Within HSEsol, Pb2SeTe (R-3m) is found to have a computed lowest direct bandgap of 0.807 eV. In experiments on PbSe0.5Te0.5 (alloy, Fm-3m), the band gap is 0.3 eV (300 K, optical gap).
CuAt (F-43m) was studied in PET-MAD-S 1.6 (machine-learned potential), where its atomic volume equals 29.8 Å³ per atom.
CSi$_5$ (I-4m2, tetragonal) ((001) biaxial strain, ε = +2.25%) was studied in MEAM (force field), where its atomic volume equals 17.2 Å³ per atom.
HfZrNi4 (F-43m) was studied in MACE-MPA-0 (machine-learned potential), where its K$_0$ equals 162 GPa.
the Ti-Zn-Al compound Ti$_3$ZnAl$_2$ (P4/mmm, tetragonal) was studied in r2SCAN+SOC, where its formation energy from the elements equals -0.38 eV per atom.
Within PET-MAD-S 1.6 (machine-learned potential), CdGaSbTe (R3m, rhombohedral) is found to have a K$_0$ of 41 GPa.
Within PET-OMAD-S (machine-learned potential), Ta3GaC2 (P63/mmc) is found to have a formation energy from the elements of -0.62 eV per atom.
Within hybrid DFT (HSE06), the Hf-Cr compound Hf$_5$Cr (Cmmm, orthorhombic) is found to have an atomic volume of 20.8 Å³ per atom.
Y6Si3TeS2 (C2/m) was studied in hybrid DFT (HSE06), where its atomic volume equals 24.3 Å³ per atom.
Within hybrid DFT (HSE06), strontium copper germanide (SrCuGe) (P6$_3$/mmc, hexagonal) ((11-20) biaxial strain, ε = +0.8%) is found to have a computed E$_g$ of 0.00 eV.
the Nb-Ru-Ir-Co compound NbRuIrCo (Pmmm, orthorhombic) (at 3 GPa) was studied in DFT (PBEsol), where its electronic density of states near the Fermi level (within about 0.2 eV) equals 0.829 states/eV per atom and its ⟨v$_F$⟩ equals 4.174 10⁵ m/s.
Within DFT (r2SCAN), Ba4CuAu (P2/m) is found to have an electronic density of states near the Fermi level (within about 0.4 eV) of 0.911 states/eV per atom, a highest Γ-point phonon frequency of the simulation cell of 96.64 cm-1 and an enthalpy of mixing ΔH$_{mix}$ from the I4/mmm end members Ba$_2$Cu and Ba$_2$Au of 0.662 meV per atom.
Within AM05, the Sc-Mg compound ScMg$_3$ (P6$_3$/mmc, hexagonal) is found to have a formation energy from the elements of -0.03 eV per atom.
GeSi$_3$ (Pmma, orthorhombic) (uniaxially strained by +1% along [100]) was studied in DFT (r2SCAN), where its cell parameter a equals 3.924 Å, its unit cell dimension b equals 3.887 Å, its unit-cell parameter c equals 10.93 Å, its theoretical density equals 3.125 g/cm3, its average distance from each atom to its closest neighbor equals 2.374 Å and its minimum distance from Si to its nearest neighbors equals 2.366 Å.
Within LAK, Al$_4$BiNP$_2$ (P-4m2, tetragonal) is found to have an electronic density of states near the Fermi level (within about 0.2 eV) of 0.077 states/eV per atom.
lithium barium phosphide (Li$_2$BaP$_2$) (I4/mmm, tetragonal) was studied in vdW-DF-C09, where its formation energy from the elements equals -0.94 eV per atom.